Computed values

[optB88-vdW] Li3FeF6 (lithium hexafluoroferrate) [P-31m]: maximum local spin moment = 4.137 Bohr magnetons
[r2SCANh] InCr3O4Cl4 [Pmm2], sheet, 1 layer: maximum local spin moment = 2.511 Bohr magnetons
[DFT (r2SCAN)] GdCl3 [P63/m], (0001) surface, 4.0 Å film: maximum local spin moment = 6.760 Bohr magnetons
[DFT-PBE] Al1 Cu1 N4 Si2 [I-4], Zn replacing Al (ZnAl), 1-in-4 replacement: maximum local spin moment = 0.158 Bohr magnetons
[LDA+U] beta-H2NiO2, two-dimensional crystal, 2-layer slab: maximum local spin moment = 1.690 Bohr magnetons
[DFT (r2SCAN)] O4 Si1 Sn1 [Pc], N replacing O (NO) (site 3 of 4), x_N = 12.5% (remark: doubtful): maximum local spin moment = 0.608 Bohr magnetons
[DFT-PBEsol] Ba3 Nb2 O9 Sr1 [P-3m1], N replacing O (NO) (6-fold site), 1-in-18 replacement (remark: doubtful): maximum local spin moment = 0.599 Bohr magnetons
[DFT (r2SCAN)] β-manganese pyrovanadate (remark: not the ground state): maximum local spin moment = 3.952 Bohr magnetons; vs measured: Mn2V2O7 (alpha, triclinic, P-1): ordered moment 5.19 μB (single crystal, for Mn, 4 K, single-crystal neutron diffraction refinement)